Computed values

crystal  space group  theory  formation enthalpy [eV atom⁻¹]  lab value
CdI2-type tin(IV) selenide  -  GGA-PBE  -0.3  formation enthalpy -120 kJ/mol (298 K, thermochemical tables)
tetraindium triselenide (In$_{4}$Se$_{3}$)  No. 58  rev-vdW-DF2  -0.4  -
spinel tin(IV) nitride  No. 227  rev-vdW-DF2  0.1  -
Ruddlesden-Popper ZrBa$_{2}$S$_{4}$  -  r2SCAN+D3  -2.3  -